Simulation summary

According to DFT (r2SCAN), ZnZr4Hf in #123 has an a-axis length of 3.220 Å, a unit-cell edge length c of 12.51 Å, a density ρ of 7.793 g/cm^3, a mean nearest-neighbour distance of 3.040 Å, a minimum first-shell coordination distance d_min of Zn of 2.907 Å and a maximum distance from Zn to its first-shell neighbors of 3.220 Å. At the DFT (LDA) level, ordered ScRh2Sn0.5Ge0.5 in #129 (remark: doubtful: it includes the strain energy of another functional's geometry) shows a formation enthalpy of -0.92 eV/atom. According to MACE-MPA-0 (machine-learned potential), Ti7CoCu8 in Pmm2 has a lowest zone-centre optic mode frequency (negative when imaginary) of 79.06 cm-1. At the PET-OMAD-S (machine-learned potential) level, ZrTiTa2N4 in Pmm2 shows a formation enthalpy of -1.62 eV/atom. According to optPBE-vdW, SnIn2STe2 in #156 has a DOS within ~0.2 eV of EF of 0.236 states/eV per atom. At the r²SCAN+rVV10 level, WMoAs2Br2 in P3m1 (-2% biaxial strain in the (0001) plane) shows an average volume per atom of 20.0 Å3/atom. According to MACE-MPA-0 (machine-learned potential), CoZrGe in #194 has a lowest zone-centre optic mode frequency (negative when imaginary) of -107.7 cm-1. At the DFT-PBEsol level, Bi5As4Te in #71 shows a DOS within ~0.2 eV of EF of 0.352 states/eV per atom. According to DFT (r2SCAN), Ni4CuIn in F-43m has a bulk modulus K of 176 GPa. According to DFT-PBEsol, HgRb4P2 in #166 has a lowest zone-centre optic mode frequency (negative when imaginary) of 39.11 cm-1. According to hybrid DFT (HSE06), Ti7P3 in #186 has a formation enthalpy of -1.03 eV/atom. As measured, unstrained ZnO (P63mc) has an electron mass of 0.24 mₑ. According to mBJ, B1 zinc oxide (-1% uniaxial strain along [111]) has an average electron effective mass of 0.30 m0. According to DFT-PBEsol, CuCo9WTi in #160 (-0.75% uniaxial strain along [1-100]) has an average volume per atom of 11.0 Å3/atom. According to optB86b-vdW, Ni4PtPd2Fe in #47 has a net magnetization of 0.79 μB/atom. According to PET-MAD-S 1.6 (machine-learned potential), TaSi5C6 in #115 (remark: without LO-TO splitting) has a highest phonon wavenumber at q = 0 (without LO–TO splitting) of 878 cm-1. At the hybrid DFT (HSE06) level, nickel germanide (NiGe) in #216 (remark: doubtful: it includes the strain energy of another functional's geometry) shows a relative energy vs. the P213 polymorph of 567.8 meV atom⁻¹. According to DFT-PBEsol, Zn2Sb2O7 in #12 has a formation enthalpy of -1.35 eV/atom. At the DFT (r2SCAN) level, ordered Ba0.5Sr0.5RuO3 in #44 shows a formation enthalpy of -2.06 eV/atom. At the r²SCAN+SOC level, InZn2Sb2 in #164 shows a DOS within ~0.2 eV of EF of 0.319 states/eV per atom. At the hybrid DFT (HSE06) level, TaMo2TiSi4 in #25 (+2.4% biaxial strain in the (100) plane, other dimensions held) shows a computed band-gap energy of 0.00 eV. According to LAK, WNbCN in #6 (-1% biaxial strain in the (001) plane) has a DOS within ~0.2 eV of EF of 0.277 states/eV per atom. At the DFT-PBEsol level, Ti2SnO in P63/mmc shows an optical reflectivity at a wavelength of 589 nm of 50.45 %, a real refractive index (589 nm) of 2.607, an optical constant k at λ = 589 nm of 2.834, a real refractive index (193 nm) of 0.983 and an optical constant k at λ = 193 nm of 2.150. When unstrained SrTa2O6 (orthorhombic, Pnma) is measured, the band gap is 4.4 eV. At the DFT (LDA) level, strontium metatantalate (SrTa2O6) in #162 (+1.2% biaxial strain in the (10-10) plane) shows a computed band-gap energy of 4.33 eV. At the PET-OMAD-S (machine-learned potential) level, PdCoN3 in #161 (remark: without LO-TO splitting) shows a highest phonon wavenumber at q = 0 (without LO–TO splitting) of 711 cm-1.